First-principles data

C$_{6}$H$_{11}$NO$_{5}$ (P1, no. 1), P = 2 GPa by HSE06+D3 -> mean atomic volume 7.4 Å³ per atom [experiment: C6H11NO5 (P1) at ambient pressure: volume = 8.15 Å³/atom (150 K, diffraction)]
TaV$_{7}$ (I4/mmm, no. 139), P = 12 GPa by HSE -> mean atomic volume 13.0 Å³ per atom
Bi$_{4}$Te$_{4}$SeS (P2/m, no. 10), -2.25% uniaxial deformation along [010] by GFN1-xTB (tight binding) -> mean atomic volume 27.7 Å³ per atom
CsRb$_{2}$Ag$_{3}$BiSb (R3m, no. 160) by r²SCAN -> mean atomic volume 35.5 Å³ per atom
C$_{8}$H$_{4}$I$_{2}$O$_{2}$ (C2/c, no. 15) by rVV10 -> mean atomic volume 14.4 Å³ per atom
SrPd5Ga2 (Immm), -2.4% biaxial strain in the (100) plane by r²SCAN -> mean atomic volume 17.5 Å³ per atom
TiAu4Zn3 (Cmmm) by SevenNet-l3i5 (machine-learned potential) -> mean atomic volume 16.5 Å³ per atom
tetragonal tungsten bronze K$_{2}$LaNb$_{5}$O$_{15}$ (P4/mbm, no. 127), under biaxial strain of -2.4% in the (001) plane by CHGNet 0.3.0+D3(BJ) (machine-learned potential) -> mean atomic volume 13.4 Å³ per atom
Hf$_{8}$Ru$_{3}$Au (P4/mmm, no. 123) by r²SCAN -> mean atomic volume 18.9 Å³ per atom
HfSc$_{2}$Zn$_{3}$ (P4/mmm, no. 123) by r²SCAN -> mean atomic volume 18.2 Å³ per atom
YScNb$_{3}$C$_{4}$ (Cm, no. 8), under biaxial strain of -1.2% in the (001) plane by r²SCAN -> mean atomic volume 13.3 Å³ per atom
Mn2CoAl3 (P4/mmm), -3% biaxial strain in the (001) plane by PET-OMat-S (machine-learned potential) -> mean atomic volume 12.3 Å³ per atom
RbK2Yb3S6 (C2/m) by SevenNet-l3i5 (machine-learned potential) -> mean atomic volume 27.9 Å³ per atom
AlIn5As6 (P31m) by r²SCAN -> mean atomic volume 27.4 Å³ per atom
Cu$_{2}$GaTiS$_{4}$ (I$\bar{4}$, no. 82) by GGA-PBEsol -> mean atomic volume 18.6 Å³ per atom
Li3NbO4 (I-42m) by r2SCAN-L -> mean atomic volume 11.2 Å³ per atom [experiment: Li3NbO4 (C2/m): volume = 9.48 Å³/atom (300 K, diffraction)]
PdInCl$_{6}$ (P$\bar{1}$, no. 2) by GGA-PBEsol -> mean atomic volume 22.5 Å³ per atom
NiPtAu$_{2}$Ag$_{4}$ (Pm, no. 6), under biaxial strain of +3% in the (001) plane by r²SCAN -> mean atomic volume 16.7 Å³ per atom
U$_{2}$Ru$_{3}$Al (P6$_{3}$/mmc, no. 194) by r²SCAN -> mean atomic volume 16.7 Å³ per atom
TaTiCo3Cu (R3m) by r2SCAN+rVV10 (remark: doubtful: the cells may be in different spin or electronic states, so their differences needn't come from the stated change) -> mean atomic volume 12.3 Å³ per atom
In4AlP4Sb (Imm2), at 2 GPa by CHGNet 0.3.0 (machine-learned potential) -> mean atomic volume 25.5 Å³ per atom
Mg2Cr2O7 (C2/m), spins parallel by GGA-PBEsol -> mean atomic volume 11.7 Å³ per atom
Mo$_{2}$C (P$\bar{3}$1m, no. 162) by GAM -> mean atomic volume 12.2 Å³ per atom
Ag$_{2}$CoSnS$_{4}$ (I$\bar{4}$, no. 82), under biaxial strain of -1% in the (001) plane by r²SCAN -> mean atomic volume 22.4 Å³ per atom